Compound, Symmetry, System, measured, Theory, Remark, Result
ordered In2Te0.5S0.5, "Amm2, orthorhombic", -, -, PET-MAD-S 1.6 (machine-learned potential), -, ΔH_f -0.31 eV per atom
Mn2FeGa, "P4/mmm, tetragonal", -, -, HSE06 hybrid DFT, -, computed band-gap energy 0.00 eV
Mn2CoSn, "F-43m, cubic", -, -, PBEsol+DMFT, -, long-time d-shell moment in the paramagnet (maximum over sites) 3.102 μB; instantaneous d-shell moment (maximum over sites) 3.351 μB
MnOF2, "P4/mmm, tetragonal", -, -, SCAN+rVV10, -, electronic DOS in a window of about ±0.4 eV centered on the Fermi energy 0.346 states/eV per atom; degree of spin polarisation around E_F 100 %; maximum atom-resolved spin moment 3.074 μB
LaNbVSi2C, "P4/mmm, tetragonal", 1/1 SL, -, r2SCAN meta-GGA, -, electronic DOS in a window of about ±0.4 eV centered on the Fermi energy 0.561 states/eV per atom
zinc metasilicate (ZnSiO3), "R3c, rhombohedral", -, ZnSiO3 (amorphous): refractive index = 1.65 (at 589 nm), DFT (PBEsol), -, "relative permittivity ε_r (electronic contribution, averaged over directions) 4.026; onset of the high-absorption region (α ≥ 10/μm) 5.396 eV; reflectance (589 nm) 11.59 %; index of refraction n for 589 nm light 2.033; absorption index k at 589 nm 0.000; index of refraction n for 193 nm light 2.400"
Ir4In3Pb3, P2/m, 1 + 1 superlattice, -, HSE06 hybrid DFT, -, ΔH_f -0.01 eV per atom
MgLaNdCoCd, "Pmmm, orthorhombic", 1/1 SL, -, DFT (PBEsol), -, computed band-gap energy 0.00 eV
L12 TaRh3, -, -, volume = 14.38 Å³/atom (diffraction), r2SCAN meta-GGA, -, cell volume per atom 14.4 Å³/atom
Zr4SiGe, P4/mbm, 2 + 2 superlattice, -, PET-OMat-S (machine-learned potential), -, G_Hill 85.15 GPa; aggregate Young's modulus Y (VRH) 207.1 GPa; Hill-averaged Poisson ratio 0.216; isotropic aggregate V_P 6.011 km/s; transverse elastic wave velocity in the polycrystal 3.617 km/s; θ_D from elastic constants 440.2 K
AuIn2Sn2Sb, "P2/m, monoclinic", 1/1 SL, -, HSE06 hybrid DFT, doubtful: it includes the strain energy of another functional's geometry, ΔH_f -0.01 eV per atom
AgAuAl2S4, "P3m1, trigonal", 3/3 SL, -, DFT (PBEsol), -, computed band-gap energy 1.01 eV
RbAlS2, "Ama2, orthorhombic", -, -, DFT (PBEsol), -, ΔH_f -1.29 eV per atom
MnIrPt2, "P4/mmm, tetragonal", -, -, WC, not the ground state, "electronic DOS in a window of about ±0.4 eV centered on the Fermi energy 0.893 states/eV per atom; degree of spin polarisation around E_F 45.29 %; maximum atom-resolved spin moment 3.237 μB; magnetocrystalline anisotropy energy (MAE, easy axis positive) 1.120 meV/atom; uniaxial magnetocrystalline anisotropy constant K_u (positive for easy axis) 12.70 MJ/m³; orbital part of the moment on the most strongly magnetic element 0.112 μB"
NdPt2SiGe, I4mm, 1 + 1 superlattice, -, MACE-MPA-0 (machine-learned potential), -, G_Hill 33.58 GPa; aggregate Young's modulus Y (VRH) 91.59 GPa; frequency of the highest optical mode at Γ in the computed cell 311.0 cm⁻¹; Hill-averaged Poisson ratio 0.364; isotropic aggregate V_P 3.709 km/s; transverse elastic wave velocity in the polycrystal 1.717 km/s
Li3AgH4Se4, P2, -, -, r2SCAN meta-GGA, -, m_e* 0.38 mₑ
MnCu4ZnIn2, "P4/mmm, tetragonal", -, -, MACE-MPA-0 (machine-learned potential), doubtful: it relaxed to a cell whose proportions differ from the given one's by over 8%, ΔH_f 0.04 eV per atom
antiperovskite Ca3SnO, Pm-3m, -, -, DFT (PBEsol), -, ΔH_f -1.69 eV per atom
MoAsP, "Pca21, orthorhombic", 2/2 SL, -, r2SCAN meta-GGA, -, ΔH_f -0.38 eV per atom
anti-CdI2-type dititanium oxide, -, -, -, r2SCAN meta-GGA, -, electronic DOS in a window of about ±0.4 eV centered on the Fermi energy 0.358 states/eV per atom
PdCd4Au2, P-4m2, -, -, PET-MAD-S 1.6 (machine-learned potential), -, cell volume per atom 19.9 Å³/atom
CoCuAuNi2, "Pmn21, orthorhombic", 2/2 SL, -, DFT (PBEsol), -, mean bond length at the Cu site for 12-fold coordination 2.573 Å
NbMoS4, "R-3m, rhombohedral", 1/1 SL, -, r²SCAN-L, doubtful: it includes the strain energy of another functional's geometry, ΔH_f -0.92 eV per atom
MnCo2Al, Fm-3m, -, saturation moment per atom = 1 μB, MGGAC, -, magnetization M 1.03 μB/atom
CuNiO2, "Pmmm, orthorhombic", 1/1 SL, -, HSE06 hybrid DFT, -, electronic DOS in a window of about ±0.4 eV centered on the Fermi energy 0.259 states/eV per atom
MoCo3Ni4, "I4/mmm, tetragonal", -, -, EAM (force field), -, elastic tensor component C44 109.0 GPa; Hill-averaged Poisson ratio 0.361; isotropic aggregate V_P 4.987 km/s; transverse elastic wave velocity in the polycrystal 2.326 km/s; θ_D from elastic constants 345.7 K
ordered CdSi0.5Ge0.5N2, "P2221, orthorhombic", 2/2 SL, -, LAK, doubtful, hole effective mass (harmonic mean over directions) 3.147 mₑ
ordered Hg0.75Zn0.25Se0.25S0.25Te0.5, "P3m1, trigonal", 2/2 SL, -, r2SCAN meta-GGA, -, cell volume per atom 29.9 Å³/atom
La2VWN4, "Pmmm, orthorhombic", 3/3 SL, -, r2SCAN meta-GGA, -, cell volume per atom 14.0 Å³/atom
MnNiSeS, "Pmm2, orthorhombic", 1/1 SL, -, r²SCAN+rVV10, -, ρ_calc 5.444 g/cc; mean distance to the closest neighbouring atom 2.206 Å; lattice parameter a 3.595 Å; b-axis length 3.623 Å; c 5.261 Å; mean bond length at the S site for 4-fold coordination 2.171 Å
ZrCrV4C2, "C2/m, monoclinic", 2/2 SL, -, SevenNet-0 (machine-learned potential), -, cell volume per atom 11.7 Å³/atom
potassium tantalate (KTaO3), "Pm-3m, cubic", -, "refractive index = 2.24 (cubic perovskite, single crystal, paraelectric phase)", HSE06 hybrid DFT, -, reflectance (589 nm) 12.96 %; index of refraction n for 589 nm light 2.125; absorption index k at 589 nm 0.000